Calculated properties

a Pourbaix diagram (r2SCAN+rVV10, with tabulated energies of ions and oxides) gives SbSe2 in C2/m (pH: 0, window: potential) a ΔG_pbx (pH 0, 0 V) of 0.06 eV per atom, a fraction of non-O, non-H atoms dissolved or released as gas at pH 0 and 0 V of 17 %, a volume of O-bearing solid corrosion products normalized to the volume of material consumed (pH 0, 0 V) of 0.0, a minimum electrode potential for stability in water at pH 0 of 0.06 V and an upper potential limit of stability in water at pH 0 of 0.28 V.